{"formula": "rhombohedral Bi2Te3", "xc": "RPBE", "remark": "it relaxed far from the starting structure; the highest polar mode's", "ν_TO(Γ) [cm-1]": 133}
{"formula": "Tl2TeI6", "sg": "P21/c", "xc": "DFT-HSE06", "formation energy [eV/atom]": -0.42}
{"formula": "Heusler Ru2TiSn", "sg": "Fm-3m", "xc": "r2SCAN+rVV10", "cell length a [Å]": 6.234}
{"formula": "1T-ZrS2", "sg": "P-3m1", "xc": "SCAN", "formation energy [eV/atom]": -1.80, "measured": "formation enthalpy = -577.4 kJ/mol (hexagonal, 298 K)"}
{"formula": "hP12-WB2", "xc": "LAK", "formation energy [eV/atom]": -0.28}
{"formula": "perovskite PrScO3", "xc": "BLYP", "cell length a [Å]": 5.909, "b lattice parameter [Å]": 8.194, "cell parameter along the c axis [Å]": 5.696, "measured": "a = 5.78, b = 8.025, c = 5.608 Å (298 K, diffraction, on the paper's own axes)"}
{"formula": "CePO4", "sg": "P21/c", "xc": "revPBE+D3", "isotropic shear modulus [GPa]": 51.3, "orientation-averaged Young's modulus [GPa]": 133, "isotropic Poisson's ratio": 0.297, "elastic stiffness coefficient c11 [GPa]": 234, "elastic stiffness coefficient c12 [GPa]": 67.2, "elastic stiffness coefficient c13 [GPa]": 66.1, "measured": "shear modulus = 58 GPa (polycrystal), Young's modulus = 150 GPa (polycrystal)"}
{"formula": "CsCl-type FeAl", "xc": "PET-OMat (a learned potential that was trained on PBE), at its own relaxed structure and not DFT's", "volume per atom [Å^3/atom]": 11.9, "measured": "volume = 12.32 Å³/atom (diffraction)"}
{"formula": "T′-Nd2CuO4", "case": "on the r2SCAN structure", "xc": "r2SCAN with independent particles and HSE06's gap, at long wavelengths", "n": 2.25, "refractive index anisotropy (Δn)": 0.431}
{"formula": "NaV2O4", "sg": "C2/c", "xc": "optB88-vdW", "V spin magnetic moment m_s [μ_B]": 0.00}
{"formula": "wolframite InTaO4", "xc": "DFT-PBE", "elastic stiffness coefficient c33 [GPa]": 281, "elastic stiffness coefficient c44 [GPa]": 72.6, "elastic stiffness coefficient c66 [GPa]": 61.6}
{"formula": "CsBa2SnS4Cl", "sg": "P21/c", "xc": "DFT-PBE", "volume per atom [Å^3/atom]": 32.1, "measured": "volume = 30.44 Å³/atom (153 K, diffraction)"}
{"formula": "ThSi2-type BaGe2", "sg": "I41/amd", "xc": "vdW-DF3-opt2", "formation energy [eV/atom]": -0.58}
{"formula": "CoSb2O6", "sg": "P42/mnm", "xc": "RPBE", "formation energy [eV/atom]": -1.06}
{"formula": "LiCrGe2O6 pyroxene", "xc": "vdW-DF2", "isotropic shear modulus [GPa]": 53.3, "orientation-averaged Young's modulus [GPa]": 134, "isotropic Poisson's ratio": 0.259, "elastic stiffness coefficient c11 [GPa]": 176, "elastic stiffness coefficient c12 [GPa]": 73.0, "elastic stiffness coefficient c13 [GPa]": 60.6}
{"formula": "chalcocyanite (CuSO4)", "xc": "revPBE+D3", "cell length a [Å]": 8.469, "b lattice parameter [Å]": 6.715, "cell parameter along the c axis [Å]": 4.919, "measured": "a = 8.39, b = 6.69, c = 4.83 Å (diffraction, on the paper's own axes)"}
{"formula": "KYbW2O8 (potassium ytterbium tungsten oxide)", "sg": "C2/c", "xc": "r2SCAN0", "cell length a [Å]": 10.571, "b lattice parameter [Å]": 10.236, "cell parameter along the c axis [Å]": 7.454, "crystallographic angle β [deg]": 130.77}
{"formula": "HoFeO3 (holmium iron oxide)", "sg": "Pnma", "xc": "PBE0", "remark": "4f moments left out", "Fe spin magnetic moment m_s [μ_B]": 3.98, "measured": "ordered moment = 4.6 μB (for Fe, neutron diffraction)"}
{"formula": "LuCoC2", "sg": "Amm2", "xc": "vdW-DF-cx", "cell length a [Å]": 3.393, "b lattice parameter [Å]": 4.452, "cell parameter along the c axis [Å]": 5.897, "measured": "a = 3.423, b = 4.489, c = 5.992 Å (orthorhombic CeNiC2-type, 298 K, Amm2 setting, single crystal XRD, on the paper's own axes)"}
{"formula": "B1 CrN", "xc": "PBE+D3", "isotropic shear modulus [GPa]": 159, "orientation-averaged Young's modulus [GPa]": 397, "isotropic Poisson's ratio": 0.250, "measured": "Young's modulus = 400 GPa (298 K); CrN (Fm-3m): Poisson's ratio = 0.22 (film)"}
{"formula": "Ni3V2O8 (nickel vanadium oxide)", "sg": "Cmce", "xc": "r2SCAN+U", "magnetization M [μB per atom]": 0.15}
{"formula": "α-Zr", "xc": "SCAN", "volume per atom [Å^3/atom]": 23.5, "measured": "volume = 23.28 Å³/atom (diffraction)"}
{"formula": "Heusler Co2MnGe", "xc": "B3LYP", "volume per atom [Å^3/atom]": 12.1}
{"formula": "zinc-blende AlP", "sg": "F-43m", "xc": "optB86b-vdW", "isotropic shear modulus [GPa]": 47.0, "orientation-averaged Young's modulus [GPa]": 119, "isotropic Poisson's ratio": 0.266, "elastic stiffness coefficient c11 [GPa]": 127, "elastic stiffness coefficient c12 [GPa]": 63.8, "elastic stiffness coefficient c13 [GPa]": 63.8}
{"formula": "ZnMn2O4 (zinc manganese oxide)", "sg": "I41/amd", "xc": "r2SCAN+rVV10", "remark": "the highest polar mode's", "ν_TO(Γ) [cm-1]": 619}
{"formula": "Y5Sn3", "sg": "P63/mcm", "xc": "vdW-DF2", "formation energy [eV/atom]": -0.62, "measured": "formation enthalpy = -582.4 kJ/mol (calorimetry)"}
{"formula": "TlCuSe2 (thallium copper selenide)", "sg": "I-42d", "xc": "DFT-PBE", "cell length a [Å]": 5.963, "cell parameter along the c axis [Å]": 12.020, "measured": "a = 5.844, c = 11.65 Å (chalcopyrite, L.T., 298 K)"}
{"formula": "fluorite-type SrCl2", "xc": "PBE+D3", "isotropic shear modulus [GPa]": 14.4, "orientation-averaged Young's modulus [GPa]": 38.1, "isotropic Poisson's ratio": 0.327, "elastic stiffness coefficient c11 [GPa]": 71.4, "elastic stiffness coefficient c12 [GPa]": 19.3, "elastic stiffness coefficient c13 [GPa]": 19.3, "measured": "shear modulus = 16.1 GPa (fluorite), Poisson's ratio = 0.328 (fluorite, 300 K, Hill average from single-crystal constants, resonance), C11 = 70.2 GPa, C12 = 16 GPa (fluorite, single crystal, 300 K, ultrasonic)"}
{"formula": "CsDyZnTe3 (cesium dysprosium zinc telluride)", "sg": "Cmcm", "xc": "r2SCAN+D4", "formation energy [eV/atom]": -1.30}
{"formula": "Heusler Ru2MnGa", "sg": "Fm-3m", "xc": "PBE0", "formation energy [eV/atom]": -0.34}
{"formula": "wolframite-type MgWO4", "sg": "P2/c", "xc": "PET-OMATPES (a learned potential that was trained on r2SCAN), at its own relaxed structure and not DFT's", "volume per atom [Å^3/atom]": 11.0, "measured": "volume = 11.00 Å³/atom (diffraction)"}
{"formula": "PbCl2-type BaI2", "xc": "SCAN", "cell length a [Å]": 8.952, "b lattice parameter [Å]": 5.342, "cell parameter along the c axis [Å]": 10.745, "measured": "a = 8.922, b = 5.304, c = 10.695 Å (quoted from Brackett et al., on the paper's own axes)"}